Crystal; Space group; Case; lab value; Method; Theoretical band gap [eV]
rutile tin dioxide; P42/mnm; +2% biaxial strain in the (100) plane; unstrained SnO2 (rutile, P42/mnm): band gap 3.5 eV; LC-ωPBE; 8.17
zircon-type scandium vanadate; I41/amd; -; optical gap 3.49 eV (77 K, lowest band of the luminescence excitation spectrum); HISS; 5.06
ordered Zr0.5Ti0.5S2; P2/m; -; -; HSE06+D3(BJ); 0.72
HfSnPtSe6; R3; -2.4% biaxial strain in the (0001) plane; -; HSEsol; 1.32
Ca2Si3O8; C2/m; -; -; DFT-HSE06; 6.32
Mg-Ir-Pt-In compound Mg4IrPtIn2; P-6m2; -; -; DFT-HSE06; 0.00
Ba-Mg-Ag-Al compound BaMg2AgAl; I4mm; -; -; r2SCAN+SOC; 0.00
lithium rhodium germanide (LiRh2Ge); Fm-3m; on the lattice of LiCu2Ge; -; DFT-r2SCAN; 0.00
rubidium yttrium bromide (Rb3YBr6); R-3; -; -; DFT (LDA); 4.10
copper tantalum niobium oxide (Cu2TaNbO6); C2/m; -; -; DFT-HSE06; 2.62
indium aluminum antimonide (In5AlSb6); P3m1; -; -; mTASK; 0.59
Ag3NbSeTe3; R3m; -; -; r2SCAN0; 1.30
Cu2CdSiS2Te2; C2; +1% uniaxial strain along [001]; -; DD-r2SCANH; 1.70
HfSeS; P3m1; 3 + 3 superlattice; -; rev-vdW-DF2; 0.21
BeZnSTe; R3m; -; -; LDA (VWN); 0.89
sodium lead iodide (Na2PbI4); Cmmm; -2.4% biaxial strain in the (001) plane; -; DFT-PBEsol; 2.56
tetragonal zircon bismuth vanadate; -; -; -; DFT-HSE06; 3.86
delafossite silver aluminate; R-3m; -0.75% uniaxial strain along [1-100]; unstrained AgAlO2 (3-layer polytype, R-3m): band gap 3.2 eV (powder, diffuse reflectance); mTASK; 2.25
Ga2GeTe; I-42d; -; -; HSEsol+SOC; 0.92
Ta-Ti compound TaTi2; Cmmm; -; -; DFT-HSE06; 0.00
Hf-Au-Ga compound HfAuGa; F-43m; +3% biaxial strain in the (001) plane; -; LDA (VWN); 0.36
Sr-Ag compound SrAg2; C2/m; -; -; DFT (LDA); 0.00
MoSi2 (molybdenum disilicide); P4/mmm; on the lattice of MoAl2; -; PBEsol+DMFT; 0.00
In3AlP2As2; Amm2; +1.5% uniaxial strain along [001], other dimensions held; -; DFT-r2SCAN; 0.89
LN-type zinc metatitanate; -; -; ZnTiO3 (R-3): band gap 3.06 eV; r2SCANh; 4.20
cubic cadmium sulfide; F-43m; +0.75% uniaxial strain along [111]; unstrained CdS (sphalerite, F-43m): band gap 2.42 eV (298 K); QSGW; 2.62
In3Ga5P2As6; R3m; +1.6% biaxial strain in the (0001) plane, other dimensions held; -; optB86b-vdW; 0.00
CdInAlSe3Te; P1; -; -; GW (G₀W₀@r2SCAN); 2.43
HfGeN2O; I4mm; on the lattice of HfZrN2O; -; vdW-DF-cx; 0.00
CdInAsS; R3m; +0.75% uniaxial strain along [0001]; -; WC; 0.00
molybdenum palladium germanide (MoPdGe); P-62m; -; -; DFT-HSE06; 0.00
ordered In0.75Ga0.25P; P-4m2; -; In0.75Ga0.25P (P63mc): band gap 1.6 eV (nanostructure, 10 K, photoluminescence assigned to band-to-band emission); DFT-r2SCAN; 1.16